Simulation summary

formula; symmetry; system; functional; remark; result; experiment
AgAl; Pmmn, No. 59; -; r2SCAN; -; "density of states within about 0.2 eV of the Fermi level 0.222 states/eV per atom; mean Fermi velocity 8.896 10⁵ m/s"; -
stannite copper zinc germanium sulfide; -; Cr replacing Cu (Cr(Cu)), 1 in 10; DD-r2SCANH; -; "theoretical gap between filled and empty levels 0.954 eV; net spin moment of the cell 5 μB; largest spin moment on one atom 4.112 μB"; -
NbNiAl₂(110) surface; P4/mmm, No. 123; 6.0 Å film; r2SCAN; -; density of states within about 0.2 eV of the Fermi level 0.651 states/eV per atom; -
α-germanium nitride; -; Ta replacing Ge (Ta(Ge)) (site 2 of 2), 1 in 12; MACE-MPA-0 (machine-learned potential); -; substitution energy -0.92 eV; -
ErIr2Si2; I4/mmm; Rh substituting for Ir, 25% Rh; PBEsol; -; "lattice constant a 4.032 Å; lattice constant c 9.911 Å; mean distance from the doped site to its 4 nearest neighbours 2.377 Å; change in volume per atom -0.264 %"; -
Sc₂TiZnN; P4/mmm, No. 123; neutral vacancy on the Sc sublattice (V(Sc)), 30-atom cell, from the pure elements; PBEsol; -; formation energy 3.42 eV; -
titanium aluminide (TiAl); Pmma, No. 51; (010) slab, 5.8 Å film; r2SCAN; -; theoretical band gap 0.00 eV; bulk TiAl (P4/mmm): band gap = 0 eV (metallic, no gap)
BaZnP(110) surface; C2/m, No. 12; 11.7 Å film; r2SCAN; -; ionization potential 2.67 eV; -
CaMnOS; Cmc2₁, No. 36; neutral native Mn interstitial (Mnᵢ), 32-atom cell, from the pure elements; PBEsol; not the ground state; formation energy 2.91 eV; -
AuCu₂Zn(110) surface; Pmmm, No. 47; 17.4 Å film; LDA; -; density of states within about 0.2 eV of the Fermi level 0.299 states/eV per atom; -
CrPt₄Cu₃; C2/m, No. 12; Ni replacing Cu (Ni(Cu)) (next to 4 Cr and 8 Pt), 1 in 12; r2SCAN; doubtful; substitution energy 0.08 eV; -
CsKPtTe₂; Imm2, No. 44; -; HSE06; doubtful; mean electron effective mass 0.46 electron masses; -
Ni5AgIn9; P31m; -; WC; doubtful: it includes the strain energy of another functional's geometry; formation energy -0.09 eV per atom; -
ordered Cd₀.₂₅Zn₀.₇₅S(100) surface; Pmn2₁, No. 31; 9.6 Å film; r2SCAN; -; surface energy 0.46 J/m²; -
MgNi₄O₈; R-3m, No. 166; Cl replacing O (Cl(O)) (3-fold site), 1 in 16; PBEsol; not the ground state; "net spin moment of the cell 5 μB; largest spin moment on one atom 1.502 μB"; -
magnesium germanium nitride (MgGeN₂); I-42d, No. 122; (110) slab, 10.0 Å film; LDA; -; ionization potential 5.50 eV; -